Calculated properties

InSbSe₃ (space group No. 11) | rVV10 | bulk modulus K 36 GPa
P₄SbSc₅ (space group No. 71) | PET-OMAD-S (machine-learned potential) | bulk modulus K 93 GPa
body-centered cubic vanadium, uniaxially strained by -0.75% along [111] | GGA-PBEsol | ρ(300 K) 24.4 μΩ·cm [lab value: unstrained V (Im-3m): resistivity = 20 μΩ cm (293 K)]
Cd₂GeN₄Si (space group No. 82), same cell size and shape as Zn₂GeSiN₄ | HSE | calculated VBM–CBM gap 3.28 eV
S₂V₃ (space group No. 139) | rVV10 | bulk modulus K 77 GPa
AlGaP₂ (space group No. 160) | PET-OMAD-S (machine-learned potential) (remark: without LO-TO splitting) | ω_max(Γ) 432 1/cm
Cl₄K₃Na (space group No. 65) | mTASK | orientationally averaged effective hole mass (harmonic average) 2.478 m_e
CuAuIn4 (space group P4/mmm) | HSE | bulk modulus K 65 GPa
Ga5P2As3 (space group I-4m2) | r²SCAN | length of lattice vector a 3.948 angstrom | cell length c 27.85 angstrom | mass density 4.862 g/cm^3 | mean nearest-neighbour (NN) spacing 2.410 angstrom
r-boron monosulfide | rev-vdW-DF2 (remark: without LO-TO splitting) | ω_max(Γ) 1031 1/cm [lab value: highest zone-centre phonon = 1047 cm⁻¹ (rhombohedral, gamma-GaS type, powder, 300 K, Raman spectroscopy)]
A15 Nb3Ge (space group Pm-3n), +1.5% uniaxial strain along [110], other dimensions held | r²SCAN | density of electronic states g(E) within roughly 0.2 eV on either side of the Fermi level 1.296 states/eV per atom | strain energy 1.786 meV/atom | σ_uniaxial (tensile > 0) 3.317 GPa
NaInO₂ (sodium indate) (space group No. 166) | r²SCAN | low-frequency dielectric constant 9.7
AuVS2 (space group R-3m) | GGA-PBEsol | elastic constant C13 93.07 GPa | elastic constant C33 388.7 GPa | elastic constant C44 32.70 GPa | VRH Poisson's ratio 0.299 | longitudinal sound speed in the polycrystalline material 4.839 km s⁻¹ | aggregate shear-wave velocity VS 2.591 km s⁻¹
PdAu3N (space group Pm-3m) | GGA-PBEsol (remark: without LO-TO splitting) | ω_max(Γ) 513 1/cm
ScTa₂ (space group No. 227) | GGA-PBEsol | volume 20.0 Å3/atom
CuSbSn (space group No. 129) | PET-OMat-S (machine-learned potential) | volume 23.4 Å3/atom
CGaHf₂ (space group No. 166), uniaxially strained by +1.5% along [11-20] | HSE | density of electronic states g(E) within roughly 0.2 eV on either side of the Fermi level 0.233 states/eV per atom | Fermi-surface average of vF 6.607 10⁵ m/s | strain energy 2.848 meV/atom | σ_uniaxial (tensile > 0) 3.712 GPa
Cu₃O (space group No. 182) | vdW-DF-C09 | density of electronic states g(E) within roughly 0.2 eV on either side of the Fermi level 0.168 states/eV per atom
AgGaSc₂ (space group No. 225) | r²SCAN | formation energy -0.51 eV atom⁻¹
AlB3P4 (space group Cm), +1.6% biaxial strain in the (010) plane | GFN1-xTB (tight binding) | volume 14.6 Å3/atom
Y3RuZn2 (space group P4/mmm) | GGA-PBEsol | volume 20.9 Å3/atom
Si₈TaW₃ (space group No. 47) | SCAN | formation energy -0.29 eV atom⁻¹
Zn3InAl (space group P63mc) | PET-OMat-S (machine-learned potential) | formation energy 0.08 eV atom⁻¹
RuAl2 (space group Pnma) | GGA-PBEsol | volume 13.8 Å3/atom
HgIO₆Y (space group No. 149) | r²SCAN | electron effective mass 0.43 m_e
TaIn2F8 (space group C2/m) | r²SCAN (remark: doubtful: it includes the strain energy of another functional's geometry) | formation energy -2.86 eV atom⁻¹
Ge₂TaV₂Zr (space group No. 99) | GGA-PBEsol | wavenumber of the lowest-lying optical phonon at the Brillouin zone centre (negative if imaginary) 93.86 1/cm | phonon-limited basal-plane resistivity at 300 K 21.26 μΩ·cm | c-axis electron-phonon resistivity at 300 K 44.77 μΩ·cm | electron-phonon coupling constant λ 0.311 | electronic mean free path at T = 300 K 6.771 nm
NbAl (space group Pnma) | r²SCAN | formation energy -0.31 eV atom⁻¹
C₃NbTiW (space group No. 156) | r²SCAN | wavenumber of the lowest-lying optical phonon at the Brillouin zone centre (negative if imaginary) 85.93 1/cm
AgCuHf₂ (space group No. 35) | r²SCAN | density of electronic states g(E) within roughly 0.4 eV on either side of the Fermi level 0.494 states/eV per atom | Γ-point frequency of the computational cell's topmost phonon branch 170.0 1/cm | enthalpy of mixing ΔH_mix from the P4/nmm end members HfCu and HfAg 18.07 meV/atom
B6O (space group R-3m), at 2 GPa | SCAN | calculated Eg (direct) 2.151 eV
BMgN₂Na (space group No. 119), -2.25% strain along the [001] axis, no transverse cell relaxation | r²SCAN | low-frequency dielectric constant 5.5